AuPbBi in P3m1
functional: MACE-MPA-0 (machine-learned potential)
cell volume per atom: 31.2 Å3/atom

Hf2Ni4ZnGa in P312
functional: PET-OMat-S (machine-learned potential)
cell volume per atom: 14.4 Å3/atom

orthorhombic MgSiN2 in Pna21, -0.8% [001] uniaxial strain
functional: GGA-PBEsol
cell volume per atom: 10.6 Å3/atom

La2LuNiAl3Ge2 in Amm2, +2% [010] uniaxial strain
functional: GGA-PBEsol
cell volume per atom: 20.4 Å3/atom

Ni2AuCuIn8 in P422
functional: PET-MAD-S 1.6 (machine-learned potential)
cell volume per atom: 19.5 Å3/atom

SiP4Se7 in P-3m1
functional: DFT-LDA
cell volume per atom: 19.5 Å3/atom

Cr3AlN2 in P63/mmc
functional: HSE
cell volume per atom: 11.2 Å3/atom

ScZrNO2 in Imma
functional: MACE-MPA-0 (machine-learned potential)
cell volume per atom: 12.8 Å3/atom

Sr2FeTaO6 in P4/mmm, +1% isotropic strain within the (001) plane
functional: GGA-PBEsol
cell volume per atom: 12.5 Å3/atom
experiment: unstrained Sr2FeTaO6 (P21/c): volume = 12.57 Å³/atom (diffraction)

CaB4O7 in Cmcm, +3.6% isotropic strain within the (001) plane
functional: GGA-PBEsol
cell volume per atom: 8.7 Å3/atom

Pd7AgCuSn3 in Imm2
functional: HSE
cell volume per atom: 16.1 Å3/atom

V3WNi3Si5 in R3m
functional: MACE-MPA-0 (machine-learned potential)
cell volume per atom: 14.1 Å3/atom

Sn in Pm-3m
functional: r²SCAN
cell volume per atom: 28.6 Å3/atom
experiment: Sn (I41/amd): volume = 27.05 Å³/atom (diffraction)

Cu4NiCd in P4/mmm
functional: GGA-PBEsol
cell volume per atom: 12.5 Å3/atom

Ba3Sr3Zn2CdIn3 in Imm2
functional: HSE
cell volume per atom: 35.5 Å3/atom

RuIrO4 in Cmmm, +1% [010] uniaxial strain
functional: GGA-PBEsol
cell volume per atom: 10.5 Å3/atom

RbAlS2 in P42/m
functional: DFT-LDA
cell volume per atom: 34.4 Å3/atom

Y4PdAl3 in Pmm2
functional: BEEF-vdW
cell volume per atom: 24.2 Å3/atom

SnSe2 in P21/c
functional: r²SCAN+D3(BJ)
cell volume per atom: 31.0 Å3/atom
experiment: SnSe2 (P-3m1): volume = 25.73 Å³/atom (diffraction)

Hf4ZrSnN8 in Amm2
functional: SevenNet-l3i5 (machine-learned potential)
cell volume per atom: 12.2 Å3/atom

Ta3VS6Se2 in P3m1
functional: rVV10
cell volume per atom: 20.4 Å3/atom

BaCd2P2 in P-3m1, +1.5% biaxial strain in the (11-20) plane
functional: r²SCAN
cell volume per atom: 26.3 Å3/atom

ordered Hg0.2Mg0.8S in I-4
functional: GGA-PBEsol
cell volume per atom: 23.0 Å3/atom

K2SrPbSi2O7 in P3
functional: vdW-DF3-opt1
cell volume per atom: 16.4 Å3/atom

MnFe2Co in I4/mmm
functional: HISS
remark: doubtful: it relaxed to a cell whose proportions differ from the given one's by over 8%
cell volume per atom: 13.7 Å3/atom

K2NaBi in P63/mmc
functional: GGA-PBEsol
cell volume per atom: 38.8 Å3/atom

SrBi2O4 in C2/m, -1% isotropic strain within the (100) plane
functional: rev-vdW-DF2
cell volume per atom: 18.0 Å3/atom

NdGeSi in Cmcm
functional: GGA-PBEsol
cell volume per atom: 21.6 Å3/atom

K2ZrI4Br2 in I4/m
functional: GGA-PBEsol
cell volume per atom: 38.2 Å3/atom

titanite-type CaGe2O5 in C2/c, under an applied pressure of 4 GPa
functional: r²SCAN
cell volume per atom: 11.1 Å3/atom
experiment: CaGe2O5 (P1) at ambient pressure: volume = 11.28 Å³/atom (diffraction)

CeRuAsO in P4/nmm
functional: HSE
remark: doubtful
cell volume per atom: 17.6 Å3/atom

SnSi8C in R3m, under an applied pressure of 3 GPa
functional: DFT-LDA
cell volume per atom: 18.1 Å3/atom